DFT results

[r2SCAN+rVV10] GeClF3 in R3m: volume = 19 A^3/atom
[DFT-PBEsol] CdAl2Se2S2 in C2: volume = 24 A^3/atom
[r2SCAN+U] VCr3Li2O8 in R-3m, no. 166: volume = 10 A^3/atom
[DFT-PBE] Ca3Au4 in R-3: volume = 24 A^3/atom
[r2SCAN+rVV10] Pb3In in Pm-3m, no. 221: volume = 29 A^3/atom
[r2SCAN+rVV10] lead bromide iodide in P-3m1, no. 164: volume = 39 A^3/atom
[DFT (r2SCAN)] ZnTh2Sb2N2 in C2, no. 5: volume = 22 A^3/atom
[DFT (r2SCAN)] orthorhombic iridium monosilicide: volume = 14 A^3/atom; vs lab value: volume = 13.99 Å³/atom (diffraction)
[DFT-PBE] NbScN2 in P6_3/mmc, no. 194: volume = 11 A^3/atom
[DFT (r2SCAN)] alpha-dysprosium(III) sulfide: volume = 21 A^3/atom; vs lab value: volume = 21.40 Å³/atom (diffraction)
[DFT (r2SCAN)] Be2SiS4 in I-4, no. 82: volume = 17 A^3/atom
[DFT (r2SCAN)] K2Be3S4 in Ibam: volume = 19 A^3/atom
[DFT-PBE] Rh2CsSbAs in I4mm, no. 107: volume = 27 A^3/atom
[r2SCAN+rVV10] NaB2O2N in Fmm2, no. 42: volume = 10 A^3/atom
[DFT (r2SCAN)] KNaCaH4 in P4/nmm: volume = 18 A^3/atom
[DFT (r2SCAN)] SrAl2O7B2 in R-3c, no. 167: volume = 14 A^3/atom; vs lab value: volume = 13.76 Å³/atom (diffraction)
[r2SCAN+rVV10] BiPtCa in F-43m, no. 216: volume = 25 A^3/atom
[optB86b-vdW] TaBiBr6 in P-6m2, no. 187: volume = 45 A^3/atom
[r2SCAN+rVV10] Ru2NiCsAs3 in Immm, no. 71: volume = 24 A^3/atom
[r2SCAN+rVV10] rubidium germanium chloride in P2_1/m, no. 11: volume = 30 A^3/atom; vs lab value: volume = 30.86 Å³/atom (diffraction)
[DFT (r2SCAN)] BeAg2Cl4 in Fd-3m, no. 227: volume = 21 A^3/atom
[DFT (r2SCAN)] WC-type ruthenium monoboride: volume = 10 A^3/atom
[DFT (r2SCAN)] CuTiGe2 in P-3m1, no. 164: volume = 16 A^3/atom
[DFT (r2SCAN)] Ga2PdLa in Cmcm, no. 63, no spin: volume = 21 A^3/atom